Computed values

PW91 predicts that HfZrN2 [P4/mmm] has a density of states within about 0.2 eV of the Fermi level of 0.310 states/eV per atom and a mean Fermi velocity of 10.06 10⁵ m/s.

PBE+rVV10L gives Pt a volume of 15.5 Å³ per atom. Measurements on it find a volume of 15.08 Å³/atom (diffraction).